Calculated properties

VLaSe4 in P-6m2, hexagonal was studied in PBE+D3(BJ), where its spin polarization near the Fermi level equals 99.55 % and its largest on-site spin moment equals 1.903 Bohr magnetons.

Within DFT-PBEsol, CuIn2SnO6 in P-6m2 (on the lattice of CdIn2SnO6) (remark: doubtful) is found to have a spin polarization near the Fermi level of 11.83 %.

Within DFT (LDA), CuLi2O2 in Immm, orthorhombic is found to have a spin polarization near the Fermi level of -2.67 % and a largest on-site spin moment of 0.484 Bohr magnetons. As measured, it has an ordered moment of 0.96 μB (orthorhombic Immm, for Cu, powder neutron diffraction).

CuZn2O3 in C2 was studied in DFT-PBEsol, where its spin polarization near the Fermi level equals -50.07 %.

Within DFT-PBEsol, Ni2PtMn in Pmmm, orthorhombic (remark: not the ground state; doubtful) is found to have a spin polarization near the Fermi level of 17.14 %.

A 2D sheet of CuBr2 was studied in DFT-PBE, where its spin polarization near the Fermi level equals -25.72 % and its largest on-site spin moment equals 0.365 Bohr magnetons.

Ru2PbBaO6 in P4/mmm, tetragonal was studied in DFT-r2SCAN, where its spin polarization near the Fermi level equals -56.36 %.

Within DFT-PBE, FeRuBi2O6 in R3, rhombohedral is found to have a spin polarization near the Fermi level of 32.77 % and a largest on-site spin moment of 3.598 Bohr magnetons.